With DFT (r2SCAN), we obtain for orthorhombic Bi2ZrO5 in Cmc2_1, No. 36 a mean atomic volume of 16.7 Å3/atom.
Calculations on tetragonal Ir5Ni in P4/mmm, No. 123 (+1% biaxial strain parallel to (110)) with HSE12 yield a mean atomic volume of 13.5 Å3/atom.
Calculations on cubic IrPdMg2 in Fm-3m, No. 225 with vdW-DF2 yield a mean atomic volume of 16.5 Å3/atom.
Calculations on rhombohedral WSTe in R3m, No. 160 with BEEF-vdW yield a mean atomic volume of 23.2 Å3/atom.
With DFT (PBEsol), we obtain for orthorhombic Ca2Sn3 in Immm, No. 71 a mean atomic volume of 28.7 Å3/atom.
Calculations on 6H-CdI2 in P3m1 with DFT-LDA yield a mean atomic volume of 34.2 Å3/atom. As measured, CdI2 (R-3m) has a volume of 35.47 Å³/atom (diffraction).
With hybrid DFT (HSE06), we obtain for tetragonal ordered In0.2Ga0.8P in I-4m2, No. 119 a mean atomic volume of 21.4 Å3/atom.
With PET-OMat-S (machine-learned potential), we obtain for trigonal Pt2ZnGa2 in P-3m1, No. 164 a mean atomic volume of 16.8 Å3/atom.